C2H2N4O12 (space group P21/c) by DD-RSH-CAM => calculated direct band gap 9.410 eV
orthoenstatite-type magnesium metagermanate, (001) biaxial strain, ε = -2.25% by PBEsol => volume 11.1 Å3/atom; vs expt.: unstrained MgGeO3 (C2/c): volume = 10.88 Å³/atom (293 K, diffraction)
decane (C₁₀H₂₂) (space group #2) by HSE06+D3 (remark: doubtful) => reciprocal of the direction-averaged inverse hole effective mass 1.554 m₀
NaBaAgHfS₄ (space group #82) by r2SCAN (remark: without LO-TO splitting) => highest-frequency Γ mode without LO–TO splitting 373 cm-1
Cs₂NaLi₂Br₅ (space group #1), ε_[100] = +1.5%, uniaxial by HSE06 (remark: doubtful: the cell's symmetry or starting geometry may have kept it from a lower structure) => calculated VBM–CBM gap 5.39 eV
KCaHgSb (space group #215) by TASK (remark: doubtful) => reciprocal of the direction-averaged inverse hole effective mass 0.423 m₀
Ga2Al10AsP7Sb4 (space group Cm) by SevenNet-0 (machine-learned potential) => volume 23.8 Å3/atom
Sr₂Ti₂Sb₂OF₂ (space group #139), (001) biaxial strain, ε = +2.25% by PBEsol+U => calculated VBM–CBM gap 0.00 eV
IrCo₄Al₅ (space group #123) by HSE06 => formation enthalpy -0.59 eV/atom
Ga₂Al₄As₅P (space group #156) by GW (G₀W₀@HSE06) => lowest photon energy hν with α ≥ 10 μm⁻¹ 3.607 eV, reflectance R at λ = 589 nm 25.71 %, refractive index n (λ = 589 nm) 3.057, k (589 nm) 0.000, refractive index n (λ = 193 nm) 2.342, k (193 nm) 3.115
Pt₃RhCo₆ (space group #156) by r2SCAN (remark: doubtful: it includes the strain energy of another functional's geometry) => formation enthalpy -0.01 eV/atom
ZnYGaSe2Te2 (space group C2) by PBEsol => aggregate shear-wave velocity VS 1.907 km s⁻¹, Debye characteristic temperature from elastic data 207.5 K